Simulation summary

zinc-blende Si0.5Ge0.5, (110) slab, H-terminated 6.0 Å slab / GGA-PBE / film thickness t between the outermost non-hydrogen atom centers 3.903 Å / d_min (non-H atoms only) 2.410 Å
AgCu2Sn [P21/m] / DFT-LDA / density of electronic states g(E) within roughly 0.2 eV on either side of the Fermi level 0.257 states/eV per atom
Hg2Zn4Se5Te [P3m1] / HSE / calculated energy separation between the highest filled and lowest empty states 0.021 eV
rock-salt hafnium(IV) carbide [Fm-3m], (001) slab, 7.0 Å thin film / DFT-LDA / density of electronic states g(E) within roughly 0.2 eV on either side of the Fermi level 0.170 states/eV per atom
ordered Ge0.5Si0.5P [Cm] / PBE+D3(BJ) / lattice parameter a 14.75 Å / lattice parameter b 3.589 Å / c-axis lattice parameter 8.970 Å / calculated density 3.471 g cm⁻³ / average nearest-neighbor distance 2.305 Å / lattice angle β of the conventional cell 100.6 deg
Cu2ZnPbS4 [I-4] / GGA-PBE / atomic volume 21.3 Å^3/atom
Al2NP [R-3m], (11-20) surface, 6.3 Å film / GGA-PBEsol / average nearest-neighbor distance 2.012 Å / separation of the film's two opposite outermost atomic planes 6.253 Å / minimum atomic pair distance r_min 1.880 Å
In3Te4 [R-3m], sheet, 1 layer / PBE+D3 / density of electronic states g(E) within roughly 0.2 eV on either side of the Fermi level 0.195 states/eV per atom
MoSSe [P-3m1], sheet, 1 layer / HSE06@PBE / calculated energy band gap 2.26 eV; vs measured: MoSSe (P3m1): optical gap = 1.68 eV (film, 1 layer, photoluminescence)
CdI2-type hafnium(IV) selenide, two-dimensional crystal, 3 ML / PBE0@PBE / IP 6.25 eV
ordered W0.5Mo0.5N [P-6m2], neutral W monovacancy, supercell of 36 atoms / GGA-PBE / density of electronic states g(E) within roughly 0.4 eV on either side of the Fermi level 0.469 states/eV per atom
Mg2Cd6Se4TeS3 [Cm] / GGA-PBEsol / atomic volume 26.9 Å^3/atom